Calculated properties

crystal  space group  case  functional  remark  result  lab value
SrF₂  No. 139  neutral Sr vacancy, (001)-oriented, in-plane biaxial strain of -2.25%, supercell size 24 atoms  PBEsol+D3(BJ)  -  total spin moment ms of the cell 2 μB; max. atomic spin moment ms 0.177 μB  -
ordered Cd₀.₇₅Zn₀.₂₅Te₀.₅Se₀.₅  No. 35  -  HSE06@PBE  -  theoretical electronic band gap 1.40 eV  -
ordered Zr₀.₅Ti₀.₅O₂  No. 119  neutral O vacancy (next to 2 Ti and 1 Zr), (001)-oriented, in-plane biaxial strain of -1%, supercell size 30 atoms  DFT-PBEsol  doubtful: the moment doesn't fit the electron count, so bands are partly filled on this k-mesh  total spin moment ms of the cell 1.112 μB; max. atomic spin moment ms 0.231 μB  -
Al2BP3  I-4m2  neutral P interstitial, 30-atom cell, from the pure elements  DFT-PBEsol  -  formation energy 0.37 eV  -
BN  P-6m2  C substituting for N (site 2 of 2), 1 in 18  r2SCAN+rVV10  -  energy of substitution 4.46 eV  -
polar orthorhombic ZrO₂(100) surface  -  slab thickness = 10.5 Å  HSE06@PBE  -  theoretical electronic band gap 5.47 eV  bulk ZrO2 (phase not stated): band gap = 5.8 eV
ordered ScGa₀.₅Al₀.₅O₃  No. 146  -  DFT-PBEsol  -  volume per atom 10.2 Å^3/atom  -
ordered In₀.₅Ga₀.₅P(11-20) surface  No. 166  slab thickness = 7.6 Å  DFT (LDA)  doubtful: it includes the strain energy of another functional's geometry  surface energy per unit area 0.74 J/m²  -
ZrTaCN  No. 156  -  DFT-PBE  -  ΔHf -1.07 eV/atom  -
ordered Sn₀.₂Ge₀.₈Se₀.₂Te₀.₈  No. 160  -  DFT-r2SCAN  -  ΔHf -0.11 eV/atom  -
Ba₂TaSnO₆  No. 123  Bi-for-Ta substitution, substitution level 1/4  DFT-PBE  -  density of states N(E) averaged over approximately EF ± 0.4 eV 0.055 states/eV per atom  -
ordered AlP₀.₂As₀.₈  No. 82  -  DFT-PBE  doubtful: it includes the strain energy of another functional's geometry  ΔHf -0.51 eV/atom  -
fluorite-type NiSi₂(111) surface  -  slab thickness = 12.4 Å  DFT-r2SCAN  -  work function Φ 4.62 eV  NiSi2 (Fm-3m): work function = 5.03 eV
orthorhombic ZnGeN₂(100) surface  -  slab thickness = 5.4 Å  DFT-PBEsol  -  EA 4.12 eV  -
CdHfCl₆  No. 146  -  PBE+D3(BJ)  without LO-TO splitting  highest-frequency Γ mode without LO–TO splitting 320 1/cm  -
SnPtS₃Se  No. 6  sheet, thickness 1 layer  PBE+D3(BJ)  -  electron band mass 0.48 m0  -
thortveitite-type In₂Si₂O₇  -  -  DFT (LDA)  -  unit-cell parameter a 6.560 Å; lattice constant b 8.541 Å; cell parameter along the c axis 4.684 Å; conventional unit cell angle β 102.5 degrees  a = 6.626, b = 8.604, c = 4.707 Å (single crystal, 300 K, single-crystal X-ray diffraction, on the paper's own axes)
GaVC2  P1  -  DFT-PBEsol  doubtful  unit-cell parameter a 3.279 Å; lattice constant b 5.569 Å  -
BiSb₃Se₃Te₃  No. 8  neutral antisite Bi on the Sb sublattice (site 2 of 3), 30-site supercell  HSE06@PBE  -  theoretical HOMO-LUMO gap 0.016 eV  -
LiSr₄Mg  No. 97  neutral Li vacancy, 24-site supercell  DFT-PBEsol  -  density of states N(E) averaged over approximately EF ± 0.4 eV 1.159 states/eV per atom  -
Ge2PbC3  P3m1  Sn substituting for Ge (site 2 of 2), 1 in 8  MACE-MPA-0 (machine-learned potential)  doubtful: it relaxed to a cell whose proportions differ from the given one's by over 8%  energy of substitution 0.68 eV  -
rock-salt MgS(001) surface  -  slab thickness = 7.8 Å  DFT-PBEsol  -  EA 2.83 eV  -
LaSi₂TaO₈(100) surface  No. 119  slab thickness = 6.9 Å  PBE0@PBE  -  theoretical lowest direct bandgap 5.969 eV  -
MoReS₂Te₂  No. 44  W-for-Mo substitution, substitution level 1/4  DFT-PBE  -  density of states N(E) averaged over approximately EF ± 0.4 eV 0.415 states/eV per atom  -